Compound; Symmetry; System; Theory; Remark; Result; experiment
B2 AuLi; -; -; AM05; -; average volume per atom 14.4 A^3/atom; -
Sn2PbSi; P21/m; -; PBEsol; without LO-TO splitting; top zone-centre optical mode 320 cm⁻¹; -
IrNiRu2; Pmm2, No. 25; -; PET-OMat-S (machine-learned potential); -; frequency of the lowest Γ-point optical mode (negative values denote imaginary frequencies) 117.5 cm⁻¹; -
Se2Sn; -; 2D form, +2.4% biaxial strain in its plane; PBE; -; electron affinity χ 5.38 eV; -
Cd3Mg3P4; P-42m, No. 111; -; PBE; -; average volume per atom 23.0 A^3/atom; -
scheelite O4SrW; -; -; rVV10; doubtful; conduction-band effective mass 2.86 m₀; -
matlockite-type BaClF; P4/nmm, No. 129; at 4.5 GPa; PBEsol; -; average volume per atom 20.8 A^3/atom; BaClF (P4/nmm) at ambient pressure: volume 23.56 Å³/atom (diffraction)
GeHfO12Si4; C2, No. 5; at 3 GPa; HSE06; -; calculated energy gap 6.66 eV; -
PdCo2NiO4; P2/m; -0.75% biaxial strain in the (100) plane; CHGNet 0.3.0 (machine-learned potential); -; "energy difference ΔE with respect to the unstrained lattice 0.522 meV/atom; mean biaxial stress (tension positive) -1.026 GPa"; -
B1 PbSe; -; -; PBE; -; calculated energy gap 0.25 eV; band gap 0.26 eV (295 K, optical absorption edge)
AlBi2O6Sc; P4/mmm, No. 123; at 1.5 GPa; PBEsol; -; average volume per atom 11.7 A^3/atom; -
InTe; R3m; -; HSE06@PBE; -; calculated energy gap 0.85 eV; InTe (I4/mcm): band gap 0.22 eV (polycrystal, optical absorption)